MoWNbGaZnO8 (Cc, monoclinic) | r2SCAN | formation enthalpy: -2.16 eV per atom
CsF3 (R-3m, rhombohedral) | r2SCAN | formation enthalpy: -1.58 eV per atom
V3CrN4 (P-6m2, hexagonal) | r2SCAN | formation enthalpy: -1.15 eV per atom
C15 Laves phase BaPd2 (Fd-3m) | r2SCAN | formation enthalpy: -0.65 eV per atom
HgSr4Si (I4mm, tetragonal) | r2SCAN | formation enthalpy: -0.31 eV per atom
LiB (P63/mmc, hexagonal) | r2SCAN | formation enthalpy: -0.22 eV per atom
Co2MnSn (Fm-3m) | r2SCAN | formation enthalpy: -0.13 eV per atom [expt.: formation enthalpy = -62.5 kJ/mol (give or take 0.029, at 298 K, by direct synthesis calorimetry)]
Bi4Sr8OF2 (I4/mmm, tetragonal) | r2SCAN+rVV10 | formation enthalpy: -2.03 eV per atom